Calculated properties

BrF<sub>2</sub>In (No. 154) | G0W0@r2SCAN | calculated G₀W₀ gap 4.14 eV
Ca2SF2 (P-3m1) | DFT-r2SCAN | cell volume per atom 17.3 Å³ per atom
Mo<sub>15</sub>S<sub>19</sub> (No. 176) | DFT-r2SCAN | cell volume per atom 20.8 Å³ per atom; vs experimental value: volume 20.46 Å³/atom (diffraction)
MgPt<sub>2</sub>Sr<sub>2</sub> (No. 71), (114) surface plane | DFT-r2SCAN | electron work function 2.67 eV
BiO<sub>4</sub>Sb (No. 2) | DFT-r2SCAN | magnetic moment per atom 0.00 Bohr magnetons per atom
AgCu<sub>2</sub>PSe<sub>4</sub> (No. 82), (211) surface plane | r2SCAN+rVV10 (remark: may be polar) | γ<sub>surf</sub> 0.45 J/m2
KZr2O2N (P-6m2) | DFT-r2SCAN | magnetic moment per atom 0.00 Bohr magnetons per atom
Ti2AgC (R-3m), (0001) surface | DFT-r2SCAN (remark: on the first side of (0001), next to Ag) | r2SCAN activation energy for dissociation of adsorbed H<sub>2</sub>O 1.57 eV | ΔE‡_diss from H<sub>2</sub>O(g) (r²SCAN) 1.29 eV | r2SCAN saddle-point energy for H<sub>2</sub>O dissociation 1.29 eV